Simulation summary

At the DFT-PBEsol level, inverse Heusler Mn2RuSn (No. 216) (remark: doubtful) shows a mean atomic volume of 14 Å³ per atom.
At the DFT-PBEsol level, LaZn3Ga (No. 107) shows a mean atomic volume of 19 Å³ per atom.
According to DFT (r2SCAN), ScPd2 (No. 70) has a cell length a of 5.064 Å, a unit cell dimension b of 8.388 Å, a unit-cell parameter c of 9.354 Å, a volumetric mass density of 8.620 g/cm³ and a mean nearest-neighbour distance of 2.749 Å.
At the vdW-DF-cx level, ScTiZr6Cu4 (No. 107) (+2.4% biaxial strain in the (001) plane) shows a density of electronic states g(E) within roughly 0.4 eV on either side of the Fermi level of 0.814 states/eV per atom.
According to vdW-DF3-opt2, Ca2CdS3 (No. 71) (remark: doubtful) has a reciprocal of the direction-averaged inverse hole effective mass of 0.605 mₑ.
At the r2SCAN+D3(BJ) level, Sr2LaNbO6 (R-3) shows a computed E_g^dir of 4.040 eV.
According to r2SCAN+D3(BJ)-ATM, GaVO4 (Cmcm) has a reciprocal of the direction-averaged inverse hole effective mass of 1.772 mₑ and a highest Γ-point phonon frequency of the simulation cell of 964.8 cm⁻¹.
According to DFT-PBEsol, CaAl2Ga2O7 (No. 2) has an orientationally averaged electronic relative permittivity ε_r,∞ of 3.116 and a directionally averaged long-wavelength refractive index of 1.765.
According to PET-OMat-S (machine-learned potential), RbMgSbCl6 (No. 149) has a Voigt–Reuss–Hill shear modulus of 5.89 GPa, a Hill-averaged Young's modulus of 15.56 GPa, an elastic tensor component C11 of 29.99 GPa, an elastic tensor component C12 of 16.47 GPa, an elastic tensor component C13 of 9.18 GPa and an elastic tensor component C33 of 14.38 GPa.
At the DFT (r2SCAN) level, rock-salt ScSe (Fm-3m) (+0.75% biaxial strain in the (110) plane) shows a lowest optical phonon frequency at Γ (imaginary shown as negative) of 225.6 cm⁻¹.
At the hybrid DFT (HSE06) level, Nb2GaC (R-3m) (remark: doubtful: it includes the strain energy of another functional's geometry) shows an energy relative to the R3m phase of 89.42 meV/atom.
According to SG4, Pb3CdS2Se2 (No. 160) (+1.2% shear strain between [11-20] and [1-100]) has a strain-induced change in total energy of 0.263 meV/atom and a shearing stress of 0.280 GPa.
According to PET-OMat-S (machine-learned potential), NaNbTe2 (P-6m2) has a lowest optical phonon frequency at Γ (imaginary shown as negative) of 95.35 cm⁻¹, a mean phonon thermal conductivity κ_ph at a temperature of 300 K of 3.814 W/m·K, a κ_L perpendicular to c at 300 K of 5.047 W/m·K, a lattice contribution to the c-axis thermal conductivity at 300 K of 1.346 W/m·K and a mean κ_lat of the monoisotopic crystal at T = 300 K of 3.864 W/m·K.
According to r2SCAN+rVV10, manganese tetrathiomolybdate (No. 10) (remark: doubtful: the cell and its end members may not have kept one structure) has a mixing enthalpy with respect to R-3m MnS2 and R-3m MoS2 of 66.67 meV/atom.
At the PBE0 level, In2PAs (P-4m2) shows a computed band gap E_g of 1.5 eV.
According to DFT (r2SCAN), wolframite indium orthotantalate (+6.75% shear strain between [100] and [010]) has an ε_s of 17.
According to PBEsol+SOC, Mn2CoNi9 (No. 164) has a computed band gap E_g of 0.0 eV.
According to DFT-PBEsol, IrRh3P4S4 (No. 146) has a mean atomic volume of 15 Å³ per atom.
According to v2-sregTM, In5PAsSb3 (No. 160) has a computed band gap E_g of 0.0 eV.
According to SevenNet-0 (machine-learned potential), Pb4Hg2Se2TeS3 (No. 5) (remark: doubtful: it relaxed to a cell whose proportions differ from the given one's by over 8%; without LO-TO splitting) has a highest phonon wavenumber at q = 0 (without LO–TO splitting) of 240 cm⁻¹.
According to r2SCAN+D4, 15R-zinc monosulfide (+4.5% biaxial strain in the (0001) plane) (remark: doubtful: a label or description may not fit the structure that was computed) has a computed band gap E_g of 2.4 eV. In the lab, unstrained ZnS (zincblende, F-43m) shows a band gap of 3.85 eV (19 K, measured value quoted from literature).
At the DFT (r2SCAN) level, Heusler Ru2MnGa (Fm-3m) (remark: not the ground state; without LO-TO splitting) shows a highest phonon wavenumber at q = 0 (without LO–TO splitting) of 255 cm⁻¹.
At the HSE12s level, InBPSb (Pmm2) shows a density of electronic states g(E) within roughly 0.2 eV on either side of the Fermi level of 0.176 states/eV per atom.
At the PBEsol+DMFT level, half-Heusler ZrCoBi shows a maximum PM-phase persistent d-shell moment of 0.014 μ_B and an instantaneous d-shell moment (maximum over sites) of 1.352 μ_B.